{"compound": "YInO3", "space_group": "Ia-3", "system": "random alloy", "method": "hybrid DFT (HSE06)", "theoretical band gap [eV]": 3.82, "measured": "undoped YInO3 (P63cm): band gap 3.8 eV (powder, diffuse reflectance edge)"}
{"compound": "Zr2.625Rh0.375N4", "space_group": "Pnma", "system": "random alloy", "method": "hybrid DFT (HSE06)", "theoretical band gap [eV]": 1.01}
{"compound": "ordered BeGe0.5Si0.5As2", "space_group": "I-4", "method": "DFT (r2SCAN)", "theoretical band gap [eV]": 0.87}
{"compound": "Cu0.75Ag0.25GaSe2", "space_group": "I-42d", "system": "random alloy", "method": "hybrid DFT (HSE06)", "theoretical band gap [eV]": 1.31}
{"compound": "Ga1.75Al0.25Se3", "space_group": "Cc", "system": "random alloy", "method": "hybrid DFT (HSE06)", "theoretical band gap [eV]": 2.19}
{"compound": "MnMgSb2S4Br2", "space_group": "C2/m", "method": "r2SCAN+rVV10", "theoretical band gap [eV]": 1.68}
{"compound": "Ca0.75Sr0.25MoO4", "space_group": "I41/a", "system": "random alloy", "method": "hybrid DFT (HSE06)", "theoretical band gap [eV]": 4.97}
{"compound": "wurtzite-derived zinc silicon nitride", "method": "DFT (r2SCAN)", "theoretical band gap [eV]": 3.87}
{"compound": "BeTe0.892Se0.108", "space_group": "F-43m", "system": "random alloy", "method": "hybrid DFT (HSE06)", "theoretical band gap [eV]": 2.71}
{"compound": "Zn2SiO4", "space_group": "R-3", "method": "DFT (r2SCAN)", "theoretical band gap [eV]": 3.49, "measured": "band gap 5.4 eV (willemite)"}
{"compound": "In0.633Y0.367N", "space_group": "P63mc", "system": "random alloy", "method": "hybrid DFT (HSE06)", "theoretical band gap [eV]": 1.81}
{"compound": "Al0.625Ti0.375N", "space_group": "P63mc", "system": "random alloy", "method": "hybrid DFT (HSE06)", "theoretical band gap [eV]": 0.73}